ordered BaZr0.5Hf0.5O3 (#123) by DFT-PBEsol => ΔHf -3.44 eV per atom
Mn2Co3Au3 (P-4m2) by PW91 (remark: doubtful: it includes the strain energy of another functional's geometry) => ΔHf 0.12 eV per atom
InGaAlP3 (#156) by DFT-PBE => ΔHf -0.40 eV per atom
W4NbC5 (#139) by DFT (LDA) (remark: doubtful: it includes the strain energy of another functional's geometry) => ΔHf 0.05 eV per atom
LiMgPdAu (F-43m) by DFT-PBE => ΔHf -0.53 eV per atom
berlinite (AlPO4) by PW91 (remark: doubtful: it includes the strain energy of another functional's geometry) => ΔHf -2.61 eV per atom; vs experiment: formation enthalpy -1734 kJ/mol, or -2.995 eV/atom (298.15 K, HF solution calorimetry of Juza et al.)
La2CdSn (Amm2) by DFT-PBE => ΔHf -0.54 eV per atom
ordered BaZr0.5Ti0.5O3 (#123), started as P4/mmm by DFT-PBEsol => ΔHf -3.29 eV per atom